Relaxed structures from a DFT study of Br on O's site in WO3 (P21/c)

They can include metastable forms and reference structures, such as a clean host or a free molecule. Learned potentials proposed many of the starting structures, and made any amorphous part.

A periodic cell (BrO119W40, charge +5), relaxed in r2SCAN with forces of up to 0.18 eV/Å left:
160
Lattice="5.0934 -10.3897 7.7434 -10.3788 -5.1948 -7.7494 5.4774 -10.3897 -7.7316" pbc="T T T"
O -4.69 -13.04 -12.863
Br -5.481 -14.538 -11.905
O -1.028 -16.591 -11.564
O -6.378 -11.351 -11.605
O -5.232 -13.266 -9.964
O 0.022 -18.397 -9.867
O -2.602 -18.012 -9.941
W 1.533 -14.188 -9.943
O 0.012 -13.182 -9.921
O -2.611 -12.814 -9.944
O -2.321 -15.407 -9.512
O -4.818 -10.602 -9.472
O -2.227 -10.21 -9.454
W -1.084 -21.96 -9.374
O -2.251 -20.593 -9.362
W -1.019 -16.903 -9.435
O -4.859 -15.75 -9.409
O 0.382 -15.76 -9.412
W -6.335 -11.592 -9.417
W -1.04 -11.583 -9.399
O -7.514 -10.225 -9.436
W -3.647 -14.144 -9.333
O 1.523 -19.206 -7.772
O 1.497 -13.966 -7.758
O -3.743 -8.772 -7.787
O -1.059 -22.424 -7.663
O -1.19 -17.199 -7.713
O -6.344 -12.007 -7.709
O -1.125 -12.013 -7.693
O -6.453 -6.782 -7.681
O -3.711 -13.775 -7.614
O 4.189 -11.953 -7.629
W 1.695 -24.568 -6.145
O 2.668 -20.994 -6.058
W 1.503 -19.622 -6.07
O -0.146 -15.403 -6.104
O 5.191 -15.383 -6.053
W 1.351 -14.41 -6.071
O 2.59 -10.612 -6.054
O -0.09 -10.175 -6.055
W 1.45 -9.204 -6.096
W -3.735 -9.14 -6.081
O -5.425 -4.973 -6.063
O 0.005 -20.711 -6.04
O -2.722 -15.805 -6.038
O 2.553 -15.799 -6.033
O -2.69 -10.604 -6.046
O -5.362 -10.124 -6.04
O -8.077 -5.362 -5.964
O 5.169 -10.059 -5.84
W -3.841 -14.455 -5.747
W 4.086 -11.921 -5.684
O 3.027 -23.54 -5.6
W -1.392 -21.983 -5.597
O -2.337 -18.408 -5.564
O 2.98 -18.395 -5.557
O 0.361 -18.024 -5.597
O 5.639 -12.801 -5.571
O -7.615 -8.001 -5.572
O 2.968 -7.972 -5.626
O -4.921 -7.578 -5.563
O 0.369 -7.57 -5.567
W -1.143 -17.043 -5.546
W 4.058 -16.93 -5.534
O 2.973 -13.26 -5.471
O -2.296 -13.188 -5.47
O 0.387 -12.785 -5.545
O -4.891 -12.748 -5.465
W -1.145 -11.781 -5.516
W -6.317 -11.643 -5.524
O -2.306 -7.988 -5.546
W -6.44 -6.628 -5.538
W -1.122 -6.56 -5.524
O 1.407 -19.786 -3.934
O -1.21 -16.598 -3.851
O -3.882 -14.712 -3.895
O 1.361 -14.64 -3.917
O 6.685 -14.625 -3.918
O 4.126 -11.223 -3.899
O -3.883 -9.421 -3.92
O 1.407 -9.394 -3.936
O -3.896 -4.205 -3.916
O 4.129 -21.728 -3.827
O 4.048 -16.556 -3.828
O -6.508 -11.319 -3.815
O -1.164 -11.342 -3.818
O -1.203 -6.17 -3.821
W 1.361 -19.391 -2.223
W 6.631 -19.361 -2.2
O 5.112 -18.37 -2.189
O -2.768 -18.008 -2.185
O 2.516 -17.993 -2.185
O 7.818 -17.991 -2.162
W 1.368 -14.22 -2.212
W 6.601 -14.196 -2.219
O -5.433 -13.19 -2.202
O -0.164 -13.184 -2.168
O 5.093 -13.17 -2.211
O -2.761 -12.798 -2.238
O 2.52 -12.803 -2.225
W -3.86 -9.056 -2.21
W 1.358 -8.97 -2.234
O -0.17 -7.993 -2.175
O -2.775 -7.622 -2.198
O 2.544 -7.611 -2.218
W 1.344 -3.804 -2.202
O -0.167 -18.386 -2.149
W -3.911 -14.15 -2.148
O -0.175 -2.785 -2.147
O -2.766 -2.419 -2.147
O 5.559 -20.974 -1.677
O 8.153 -20.602 -1.677
W -1.261 -16.805 -1.654
O -5.033 -15.773 -1.678
O 0.243 -15.781 -1.684
O 5.533 -15.779 -1.675
O -2.438 -15.398 -1.699
O 2.853 -15.396 -1.695
W -1.171 -11.605 -1.663
O -5.034 -10.593 -1.698
O -2.413 -10.228 -1.715
O 2.855 -10.211 -1.717
W -1.264 -6.395 -1.652
O 0.248 -5.388 -1.678
O -2.463 -5.035 -1.689
W 4.02 -16.799 -1.644
W 4.004 -11.611 -1.638
O 0.29 -10.565 -1.64
O 6.596 -19.17 -0.056
O -3.965 -13.842 -0.115
O 1.318 -13.986 -0.039
O 6.531 -13.907 -0.034
O -1.282 -11.998 0.046
O 1.376 -8.686 -0.038
O 1.317 -3.593 -0.041
O 3.956 -17.196 0.061
O 3.934 -11.985 0.07
O -1.331 -6.817 0.051
O 2.383 -15.8 1.711
O 7.626 -15.732 1.709
O 4.978 -15.331 1.696
W 1.22 -14.429 1.659
W 6.373 -14.159 1.689
O 2.366 -10.564 1.711
O -0.214 -10.104 1.705
O 4.996 -10.12 1.712
W 1.366 -8.921 1.689
O 2.408 -5.435 1.676
W 1.27 -4.04 1.655
O 2.774 -13.195 2.212
O 0.216 -12.759 2.176
O 5.423 -12.672 2.159
W 3.738 -11.7 2.209
W -1.146 -11.579 2.184
O 2.853 -7.965 2.165
O 0.18 -7.542 2.172
O 6.452 -14.569 3.823
O 1.245 -9.377 3.824
O 3.833 -11.345 3.938
W 3.842 -11.574 6.048

A periodic cell (BrO119W40, charge +5), relaxed in r2SCAN with forces of up to 0.16 eV/Å left:
160
Lattice="5.0934 -10.3897 7.7434 -10.3788 -5.1948 -7.7494 5.4774 -10.3897 -7.7316" pbc="T T T"
Br -4.298 -16.708 -11.652
O -1.008 -16.587 -11.568
O -6.265 -11.416 -11.551
W 1.546 -14.19 -9.967
O -2.605 -12.828 -9.957
O 0.037 -18.4 -9.886
O -2.552 -18.057 -9.866
O -4.717 -15.867 -9.871
O -5.237 -13.286 -9.891
O 0.014 -13.201 -9.93
O -2.268 -15.421 -9.557
O -2.191 -10.219 -9.456
W -1.041 -22.007 -9.383
O -2.195 -20.631 -9.374
W -1.028 -16.839 -9.414
O 0.449 -15.791 -9.443
W -3.698 -14.118 -9.411
W -6.318 -11.599 -9.385
W -1.008 -11.59 -9.397
O -4.782 -10.63 -9.441
O 0.505 -10.61 -9.384
O -7.463 -10.204 -9.399
O 1.529 -19.196 -7.779
O 1.505 -13.996 -7.806
O 4.144 -12.078 -7.806
O -3.745 -8.811 -7.788
O -1.024 -22.464 -7.683
O -1.139 -17.162 -7.696
O -3.745 -13.888 -7.671
O -6.349 -12.034 -7.682
O -1.121 -12.029 -7.699
O -6.439 -6.815 -7.695
W 1.453 -24.704 -6.227
O 5.232 -10.107 -6.236
W 1.463 -19.562 -6.069
O -0.107 -15.385 -6.064
W 1.422 -14.432 -6.106
O -5.349 -10.194 -6.05
O -0.037 -10.175 -6.07
W -3.813 -9.222 -6.084
O 2.631 -20.986 -6.037
O -0.028 -20.621 -6.033
O -2.688 -15.799 -6.04
O 2.592 -15.807 -6.045
O 5.193 -15.316 -5.982
W 3.935 -11.772 -6.044
O -2.645 -10.599 -6.034
O 2.603 -10.597 -6
W 1.341 -8.993 -6.042
O -7.979 -5.315 -5.994
W -3.807 -14.429 -5.749
O 2.996 -18.391 -5.558
O 0.392 -17.982 -5.576
O 3.024 -13.232 -5.624
O 0.42 -12.783 -5.58
O -4.903 -7.579 -5.591
O 0.362 -7.524 -5.621
O 2.97 -23.583 -5.503
W -1.11 -22.204 -5.506
O -2.292 -18.408 -5.545
W -1.147 -17.017 -5.53
W 4.14 -16.979 -5.513
O -2.274 -13.194 -5.515
O -4.881 -12.785 -5.476
O 5.76 -12.538 -5.549
W -6.42 -11.796 -5.516
W -1.099 -11.783 -5.537
O -7.605 -7.964 -5.536
O -2.306 -7.991 -5.537
O 3.025 -8.024 -5.55
W -6.414 -6.602 -5.547
W -1.311 -6.49 -5.537
O 0.444 -23.249 -5.445
O 4.298 -11.431 -3.956
O 1.426 -19.791 -3.913
O -3.839 -14.745 -3.901
O 1.409 -14.62 -3.934
O 6.685 -14.57 -3.876
O -3.882 -9.41 -3.922
O 1.398 -9.364 -3.925
O -3.894 -4.199 -3.947
O 4.099 -21.764 -3.818
O -1.217 -16.589 -3.829
O 4.08 -16.588 -3.804
O -6.499 -11.372 -3.815
O -1.124 -11.361 -3.836
O -1.227 -6.168 -3.819
O -2.725 -12.792 -2.303
W 1.376 -19.404 -2.203
W 6.625 -19.363 -2.196
O -0.162 -18.411 -2.152
O 2.513 -17.985 -2.162
O 7.824 -18.006 -2.161
W 1.259 -14.363 -2.21
W -3.856 -14.145 -2.164
O -5.401 -13.225 -2.232
O -0.141 -13.206 -2.19
O 2.505 -12.77 -2.185
W -3.915 -9.041 -2.212
W 1.371 -8.954 -2.211
O -0.164 -8.004 -2.159
O -2.762 -7.624 -2.173
O 2.531 -7.577 -2.181
W 1.313 -3.9 -2.179
O -0.147 -2.829 -2.209
O -2.761 -2.415 -2.227
O 5.103 -18.402 -2.14
O -2.781 -18.016 -2.148
W 6.645 -14.259 -2.138
O 5.116 -13.247 -2.051
O 2.958 -10.169 -1.779
O 8.199 -20.594 -1.733
W -1.352 -16.906 -1.677
O -4.987 -15.806 -1.689
O 0.276 -15.842 -1.734
O 5.584 -15.846 -1.669
O -2.38 -15.394 -1.696
O 2.903 -15.348 -1.706
W 3.868 -11.711 -1.719
W -1.168 -11.568 -1.674
O -4.982 -10.627 -1.703
O 0.353 -10.607 -1.659
O -2.369 -10.21 -1.729
W -1.295 -6.426 -1.653
O 0.286 -5.435 -1.689
O -2.415 -5.012 -1.709
W 4.014 -16.791 -1.65
O -3.867 -13.831 -0.169
O 1.32 -13.965 -0.063
O 1.367 -8.799 -0.052
O 6.642 -19.158 -0.027
O 6.644 -14.032 -0.007
O -1.317 -12.028 0.015
O 4.006 -11.906 0.032
O 1.291 -3.58 -0.015
O 3.93 -17.17 0.061
O -1.314 -6.789 0.056
O -0.285 -15.369 1.635
O 2.385 -15.752 1.732
O 7.747 -15.835 1.727
O 5.035 -15.38 1.722
W 6.582 -14.445 1.695
W 1.158 -14.297 1.65
O 2.438 -10.576 1.726
O -0.25 -10.192 1.679
O 5.046 -10.145 1.704
W 1.264 -9.183 1.659
O 2.413 -5.383 1.693
W 1.279 -4.008 1.692
O 2.819 -13.183 2.132
O 0.195 -12.755 2.145
O 5.48 -12.774 2.134
W 3.955 -11.816 2.094
W -1.399 -11.746 2.208
O 2.797 -7.98 2.192
O 0.197 -7.567 2.151
O 6.532 -14.634 3.849
O 1.202 -9.392 3.834
O 3.935 -11.357 3.88
W 3.879 -11.541 5.781

A periodic cell (BrO47W16, charge +5), relaxed in r2SCAN with forces of up to 0.20 eV/Å left:
64
Lattice="0 -10.3897 0 10.5708 0 0.0118 5.0934 -5.1948 7.7434" pbc="T T T"
O 9.077 -6.515 0.035
O 9.183 -1.648 0.018
O 3.848 -6.8 0.054
O 7.045 -3.681 0.095
O 10.421 -10.136 1.473
W 1.322 -9.143 1.526
O 5.03 -4.979 1.595
W 1.146 -3.828 1.647
O 5.009 -10.147 1.739
W 6.39 -8.983 1.695
O 10.308 -4.96 1.741
O 7.73 -10.531 1.789
O 2.406 -5.335 1.772
O 5.529 -2.359 1.883
W 9.053 -1.342 1.897
O 10.841 -7.61 1.995
O 7.691 -5.361 2.032
W 6.475 -4.051 1.984
O 2.4 -10.51 2.118
O 8.1 -7.975 2.097
O 5.418 -7.483 2.121
O 2.814 -2.776 2.075
O 10.783 -2.274 2.097
W 3.973 -11.794 2.187
W 9.272 -6.614 2.178
W 3.739 -6.482 2.257
O 8.094 -2.753 2.335
O 2.754 -7.961 2.397
O 9.48 -11.208 3.837
O 6.484 -9.328 3.814
O 11.77 -4.108 3.847
O 4.101 -11.681 3.925
O 9.357 -6.402 3.91
O 6.172 -4.087 3.862
O 3.925 -6.025 3.965
Br 11.25 -10.95 4.188
O 7.539 -12.721 5.383
O 13.028 -10.217 5.416
W 6.381 -8.943 5.516
O 4.898 -7.895 5.51
O 10.126 -13.193 5.601
O 12.872 -12.799 5.636
O 7.627 -7.593 5.569
O 12.876 -7.475 5.561
W 6.574 -3.902 5.613
W 11.665 -3.792 5.559
O 8.024 -4.985 5.674
O 10.274 -8.143 5.759
O 10.698 -10.703 5.898
O 4.978 -13.204 5.962
O 5.22 -10.484 5.982
O 7.923 -10.199 6.028
W 9.194 -6.523 6.018
W 14.462 -6.273 6.011
O 10.66 -5.441 6.014
W 8.912 -11.678 6.098
W 14.474 -11.737 6.051
W 11.935 -8.852 6.098
O 13.282 -4.947 6.073
O 5.442 -5.366 6.195
O 6.88 -14.047 7.608
O 11.628 -13.989 7.707
O 6.342 -8.777 7.662
O 8.942 -6.606 7.739

A periodic cell (BrO119W40, charge +5), relaxed in r2SCAN with forces of up to 0.13 eV/Å left:
160
Lattice="5.0934 -10.3897 7.7434 -10.3788 -5.1948 -7.7494 5.4774 -10.3897 -7.7316" pbc="T T T"
W -3.637 -14.266 -13.894
O -6.24 -11.351 -11.556
Br -4.295 -16.148 -11.259
O -2.473 -15.374 -9.985
O -5.197 -13.277 -9.952
O -2.609 -18.021 -9.946
W 1.522 -14.142 -9.937
O 0.012 -13.113 -9.859
O -2.576 -12.646 -9.892
O 0.025 -18.363 -9.695
O -4.818 -15.884 -9.562
W -1.028 -16.895 -9.459
O -2.145 -10.108 -9.492
W -1.08 -21.955 -9.373
O -2.236 -20.582 -9.418
O 0.295 -15.675 -9.387
W -3.618 -13.972 -9.412
W -6.316 -11.57 -9.414
W -0.968 -11.486 -9.353
O -4.769 -10.621 -9.415
O -7.476 -10.193 -9.449
O 0.564 -10.547 -9.303
O 1.642 -19.209 -7.78
O 1.549 -13.957 -7.777
O -3.667 -8.811 -7.787
O -1.119 -22.407 -7.674
O -1.357 -17.033 -7.738
O -3.616 -13.901 -7.659
O -6.4 -12.022 -7.72
O 4.072 -12.025 -7.741
O -1.159 -11.936 -7.665
O -6.627 -6.738 -7.692
O -0.032 -20.595 -6.088
W 1.458 -19.552 -6.069
O -0.116 -15.367 -6.112
O 5.201 -15.365 -6.077
W 1.392 -14.392 -6.082
O -5.336 -10.191 -6.107
O -0.02 -10.177 -6.074
O 5.281 -10.129 -6.141
W -3.832 -9.186 -6.084
O 2.594 -15.754 -5.987
W 1.393 -9.071 -6.038
O 2.64 -20.944 -5.932
O -2.712 -15.74 -5.914
W 4.027 -11.807 -5.906
O -2.644 -10.556 -5.936
O 2.664 -10.544 -5.919
O 0.347 -17.96 -5.724
W -3.902 -14.391 -5.733
O -4.929 -7.564 -5.712
O -8.019 -5.282 -5.714
W -1.187 -16.988 -5.555
O -4.914 -12.757 -5.571
O 0.395 -12.767 -5.59
O 5.666 -12.704 -5.639
O 0.365 -7.545 -5.611
O 0.412 -23.199 -5.505
W -1.171 -22.136 -5.518
O -2.337 -18.374 -5.544
O 2.956 -18.344 -5.486
W 4.106 -16.954 -5.494
O 2.989 -13.181 -5.506
W -1.145 -11.778 -5.496
W -6.488 -11.729 -5.527
O -7.624 -7.961 -5.531
O -2.326 -7.965 -5.482
O 3.001 -7.964 -5.488
W -6.454 -6.597 -5.544
W -1.235 -6.536 -5.507
O 2.96 -23.534 -5.439
O -2.302 -13.163 -5.439
O 1.319 -19.721 -3.908
O -4.005 -14.668 -3.882
O 1.29 -14.656 -3.905
O 6.612 -14.587 -3.9
O 4.335 -11.291 -3.868
O -4.005 -9.354 -3.901
O 1.35 -9.368 -3.891
O -3.982 -4.182 -3.907
O 4.184 -21.725 -3.776
O -1.147 -16.641 -3.834
O 4.119 -16.539 -3.791
O -6.46 -11.354 -3.813
O -1.081 -11.36 -3.793
O -6.357 -6.292 -3.817
O -1.172 -6.152 -3.801
O -2.782 -12.754 -2.283
W 1.365 -19.362 -2.192
W 6.632 -19.32 -2.186
O -2.826 -18.016 -2.208
O 2.473 -17.923 -2.204
O 7.801 -17.948 -2.191
W 1.209 -14.436 -2.173
W 6.589 -14.216 -2.186
O 2.397 -12.784 -2.24
W -3.851 -9.083 -2.182
W 1.368 -8.937 -2.19
O -2.793 -7.596 -2.229
O 2.541 -7.579 -2.22
W 1.255 -3.922 -2.188
O -0.179 -2.821 -2.164
O -2.772 -2.39 -2.23
O 5.087 -18.375 -2.108
W -3.891 -14.12 -2.133
O -5.443 -13.203 -2.111
O -0.202 -13.23 -2.099
O 5.06 -13.207 -2.123
O -0.183 -7.991 -2.108
O -0.198 -18.413 -2.035
O -2.394 -15.373 -1.822
O -2.385 -10.197 -1.812
O 8.215 -20.543 -1.747
W -1.436 -16.925 -1.688
O 0.235 -15.873 -1.67
O 2.874 -15.329 -1.722
W 3.738 -11.773 -1.673
W -1.149 -11.613 -1.656
O -5.017 -10.584 -1.659
O 2.886 -10.188 -1.731
O -2.483 -5.02 -1.716
W 4.007 -16.781 -1.639
O -4.994 -15.802 -1.628
O 5.545 -15.8 -1.627
O 0.308 -10.587 -1.593
W -1.341 -6.427 -1.644
O 0.243 -5.425 -1.638
O -3.781 -13.92 -0.118
O 1.335 -3.583 -0.054
O 6.699 -19.14 -0.007
O 1.345 -13.99 -0.043
O 6.615 -13.974 -0.038
O -1.398 -11.978 0.04
O 1.387 -8.758 -0.036
O 3.876 -17.17 0.063
O 3.844 -12.021 0.057
O -1.409 -6.807 0.057
O -0.318 -15.363 1.625
O 5.02 -10.161 1.643
O 7.724 -15.766 1.739
O 5.014 -15.378 1.667
W 1.174 -14.358 1.666
W 6.519 -14.376 1.663
O -0.245 -10.178 1.659
W 1.245 -9.143 1.67
O 2.427 -5.34 1.735
W 1.212 -3.949 1.66
O 2.385 -15.751 1.781
O 2.43 -10.554 1.77
O 0.178 -12.757 2.122
O 5.437 -12.763 2.119
O 0.168 -7.564 2.145
O 2.767 -13.178 2.248
W 3.882 -11.802 2.181
O 2.776 -7.952 2.223
W -1.359 -11.734 2.254
O 6.437 -14.642 3.84
O 1.164 -9.368 3.85
O 3.957 -11.352 3.927
W 3.865 -11.528 5.904

A periodic cell (BrO119W40, charge +6, atomic moments summing to 0.8 μB), relaxed in r2SCAN:
160
Lattice="5.0934 -10.3897 7.7434 -10.3788 -5.1948 -7.7494 5.4774 -10.3897 -7.7316" pbc="T T T"
W -3.734 -14.305 -13.928
O -1.023 -16.556 -11.586
O -6.282 -11.337 -11.565
Br -1.985 -14.148 -11.455
O -2.582 -12.905 -10.296
O -2.608 -17.959 -9.965
O -5.163 -13.234 -9.953
W 1.575 -14.201 -9.945
O 0.048 -13.153 -9.902
O 0.041 -18.399 -9.844
O -2.258 -15.284 -9.613
O -2.279 -10.308 -9.501
W -1.095 -21.936 -9.378
O -2.245 -20.558 -9.383
W -0.982 -16.937 -9.444
O 0.384 -15.752 -9.418
W -6.346 -11.576 -9.398
W -0.979 -11.562 -9.393
O -4.839 -10.582 -9.409
O -7.528 -10.225 -9.416
W -3.923 -14.332 -9.266
O 0.47 -10.539 -9.306
O -4.858 -15.822 -9.217
O 1.572 -19.191 -7.784
O 1.538 -13.957 -7.787
O -3.698 -8.746 -7.804
O -1.121 -22.436 -7.695
O -1.218 -17.166 -7.723
O -1.189 -12.056 -7.719
O -6.381 -12.03 -7.7
O 4.124 -12.025 -7.673
O -6.522 -6.841 -7.692
O -3.786 -13.766 -7.609
O -0.033 -20.64 -6.096
W 1.462 -19.603 -6.084
O -0.069 -15.414 -6.105
O 5.215 -15.432 -6.08
W 1.446 -14.394 -6.096
O -2.615 -10.533 -6.051
O -5.294 -10.169 -6.09
O -0.032 -10.236 -6.104
O 5.24 -10.195 -6.076
W 1.449 -9.172 -6.085
W -3.71 -9.1 -6.1
O -5.374 -5.037 -6.104
O 2.629 -21.02 -6.038
O 2.63 -15.76 -6.047
O -2.672 -15.727 -6.031
O 2.661 -10.532 -6.045
O -7.982 -5.25 -5.976
W -3.873 -14.438 -5.714
O 0.329 -18.026 -5.612
O 0.327 -12.836 -5.572
O 5.59 -12.812 -5.554
O -7.691 -7.937 -5.556
O -4.992 -7.631 -5.593
W -6.474 -6.614 -5.58
O 0.342 -23.249 -5.481
W -1.202 -22.134 -5.516
O 2.933 -18.381 -5.524
O -2.367 -18.324 -5.55
W -1.131 -16.97 -5.543
W 4.107 -16.996 -5.505
O 2.901 -13.153 -5.476
O -2.378 -13.131 -5.47
W -1.15 -11.784 -5.515
W 4.079 -11.797 -5.492
W -6.343 -11.595 -5.526
O -2.368 -7.905 -5.529
O 2.916 -7.93 -5.507
O 0.309 -7.631 -5.543
W -1.115 -6.5 -5.518
O -4.965 -12.794 -5.449
O 2.886 -23.55 -5.256
O 1.368 -19.808 -3.945
O -3.916 -14.75 -3.882
O 1.338 -14.694 -3.916
O 6.664 -14.616 -3.911
O -3.894 -9.434 -3.923
O 1.389 -9.444 -3.912
O -3.94 -4.237 -3.914
O 4.218 -21.664 -3.829
O -1.202 -16.571 -3.838
O 4.075 -16.555 -3.814
O -1.145 -11.365 -3.814
O 4.095 -11.343 -3.791
O -6.475 -11.243 -3.822
O -1.177 -6.134 -3.814
W 1.355 -19.394 -2.24
W 6.684 -19.355 -2.207
O -0.166 -18.395 -2.156
O 5.144 -18.369 -2.168
O -2.792 -18.038 -2.212
O 2.545 -18.032 -2.209
O 7.827 -17.963 -2.228
W 1.258 -14.437 -2.193
W 6.609 -14.168 -2.219
O -5.452 -13.177 -2.231
O -0.18 -13.235 -2.156
O 5.096 -13.165 -2.183
O -2.773 -12.83 -2.242
O 2.427 -12.837 -2.189
W -3.819 -9.115 -2.209
W 1.387 -8.983 -2.222
O -0.152 -8.005 -2.164
O -2.761 -7.636 -2.231
O 2.571 -7.628 -2.248
W 1.268 -3.89 -2.21
O -0.168 -2.795 -2.189
O -2.742 -2.43 -2.22
W -3.961 -14.157 -2.134
O 8.148 -20.592 -1.672
W -1.408 -16.902 -1.675
W 4.057 -16.819 -1.651
O 0.222 -15.861 -1.681
O 5.533 -15.76 -1.657
O -2.436 -15.415 -1.687
O 2.849 -15.411 -1.711
W 3.78 -11.775 -1.667
W -1.152 -11.672 -1.653
O -5.026 -10.589 -1.666
O -2.405 -10.255 -1.747
O 2.858 -10.215 -1.669
O 0.242 -5.418 -1.655
O -2.456 -5.054 -1.687
O -5.023 -15.771 -1.619
O 0.274 -10.597 -1.603
W -1.292 -6.457 -1.645
O -3.962 -13.822 -0.121
O 1.294 -3.567 -0.053
O 6.644 -19.103 -0.028
O 1.31 -13.991 -0.05
O 6.601 -13.92 -0.045
O 1.406 -8.674 -0.038
O 3.952 -17.209 0.052
O -1.364 -12.051 0.057
O 3.844 -12.099 0.053
O -1.352 -6.865 0.051
W 1.215 -3.994 1.643
O 2.436 -15.735 1.714
O 7.744 -15.722 1.698
O 5.054 -15.4 1.664
W 1.214 -14.392 1.652
W 6.559 -14.31 1.654
O 2.45 -10.529 1.685
O 5.034 -10.197 1.668
O -0.192 -10.132 1.655
W 1.454 -9.001 1.676
O 2.448 -5.342 1.683
O 0.096 -12.82 2.144
O 5.396 -12.81 2.164
W 3.862 -11.799 2.226
W -1.183 -11.523 2.166
O 2.797 -7.893 2.213
O 0.15 -7.613 2.196
O 2.686 -13.151 2.256
O 6.461 -14.646 3.828
O 1.229 -9.414 3.831
O 3.896 -11.343 3.918
W 3.835 -11.591 6.107

A periodic cell (BrO47W16, charge +6, atomic moments summing to 0.9 μB), relaxed in r2SCAN with forces of up to 0.45 eV/Å left:
64
Lattice="0 -10.3897 0 10.5708 0 0.0118 5.0934 -5.1948 7.7434" pbc="T T T"
O 3.69 -6.886 0.04
O 9.101 -1.621 0.029
O 6.789 -3.447 0.164
W 1.193 -9.11 1.491
O 4.974 -10.289 1.618
O 10.282 -10.109 1.555
W 6.453 -9.263 1.623
O 10.245 -5.024 1.632
O 5.04 -4.943 1.609
W 1.161 -4.039 1.592
O 2.368 -10.456 1.74
O 2.354 -5.465 1.745
O 7.613 -5.381 1.702
O 7.67 -10.651 1.791
O 5.278 -7.674 1.984
O 10.692 -2.382 2.045
O 7.969 -8.025 2.112
O 10.765 -7.548 2.099
W 8.976 -6.551 2.096
W 4.061 -6.326 2.108
W 6.625 -3.792 2.137
O 2.7 -2.781 2.103
W 3.793 -11.77 2.173
W 9.271 -11.661 2.219
O 5.426 -2.425 2.214
O 8.094 -2.805 2.433
O 2.475 -8.078 2.772
O 6.366 -9.359 3.766
O 9.188 -6.316 3.833
O 11.671 -4.18 3.786
O 3.825 -11.445 3.879
O 9.38 -11.295 3.92
Br 11.915 -7.157 3.866
O 3.991 -6.148 3.869
O 6.385 -4.423 3.854
O 7.58 -12.852 5.385
O 12.752 -7.639 5.375
O 12.837 -12.802 5.539
W 6.367 -9.004 5.482
O 7.572 -7.644 5.517
W 11.699 -3.803 5.517
O 4.937 -13.282 5.571
O 10.145 -13.216 5.633
O 10.242 -8.205 5.576
O 4.832 -7.993 5.567
W 6.603 -3.97 5.639
O 7.907 -10.271 5.917
O 13.192 -10.209 5.934
O 10.606 -5.513 5.945
O 7.971 -5.081 5.933
O 13.197 -5.076 5.894
W 3.951 -11.815 6.002
O 5.297 -10.624 5.975
W 9.216 -6.655 6.019
W 8.977 -11.697 6.087
W 14.456 -6.38 6.096
W 11.733 -9.258 6.288
O 5.363 -5.381 6.256
O 10.604 -10.66 6.372
O 11.7 -14.139 7.645
O 6.567 -13.82 7.586
O 6.39 -8.881 7.629
O 9.052 -6.873 7.743
O 14.331 -12.055 7.75
